formula; symmetry; system; theory; remark; result; experiment
Pd4NiAu; P4/mmm; -; MACE-MPA-0 (machine-learned potential); -; "G_H 49.66 GPa; Young's modulus E in the Hill approximation 134.2 GPa; elastic tensor component C11 222.9 GPa; elastic tensor component C12 88.25 GPa; elastic tensor component C13 136.9 GPa; elastic tensor component C33 188.0 GPa"; -
Rh2CuZn3; Cmmm; -; SevenNet-l3i5 (machine-learned potential); without LO-TO splitting; highest Γ-point phonon frequency 235 cm^-1; -
GaAl3N2P2; Cmm2; -; HSE06; -; θ_D from the mean sound velocity 632.1 K; -
Sc6AlFeO2; Fm-3m; -; MACE-MPA-0 (machine-learned potential); doubtful: the cell and its end members may not have kept one structure; mixing energy relative to Sc3AlO and Sc3FeO in the Pm-3m structure 7.018 meV/atom; -
BaLaAgO4; I4mm; -; HSE06; -; calculated bandgap energy 0.0 eV; -
CdZnSeTe; P3m1; -; LDA; -; atomic volume 28 Å^3/atom; -
Hf5S3Se5Te2; P3m1; -; rVV10; -; atomic volume 26 Å^3/atom; -
IrPd3In4; P4/mmm; -; r2SCAN+SOC; -; atomic volume 17 Å^3/atom; -
Mg5Pd; P4/mmm; -; HSE06; -; lowest zone-center optical phonon frequency (negative if imaginary) 80.26 cm^-1; -
SrBi2O4; R-3m; -; PBEsol+D3(BJ); -; atomic volume 19 Å^3/atom; -
Mg2SiO4; P-3m1; +1% biaxial strain in the (0001) plane; PET-OMat-S (machine-learned potential); -; atomic volume 11 Å^3/atom; unstrained Mg2SiO4 (Pnma): volume 10.37 Å³/atom (diffraction)
Au2AgCoIn2; P-4m2; -; r2SCAN; not the ground state; atomic volume 21 Å^3/atom; -
In5PAs3Sb; R3m; -; PET-OMat-S+D3(BJ) (machine-learned potential); -; "G_H 23.60 GPa; Young's modulus E in the Hill approximation 61.38 GPa; elastic tensor component C11 86.60 GPa; elastic tensor component C12 34.85 GPa; elastic tensor component C13 30.48 GPa; elastic tensor component C33 96.16 GPa"; -
Pb3MgSe2Te2; R3m; +2% biaxial strain in the (10-10) plane; HSE06; -; "calculated direct band gap 1.200 eV; strain energy per atom 4.975 meV/atom; mean in-plane stress σ_∥ (positive = tensile) 1.216 GPa"; -
VIr2Zn; P4/mmm; -; SCAN+rVV10; -; "electronic DOS in a window of about ±0.2 eV centered on the Fermi energy 0.691 states/eV per atom; mean Fermi velocity ⟨v_F⟩ 5.305 10⁵ m/s"; -
RbLiSnCl6; P312; at 4 GPa; r2SCAN+D3(BJ); without LO-TO splitting; highest Γ-point phonon frequency 355 cm^-1; -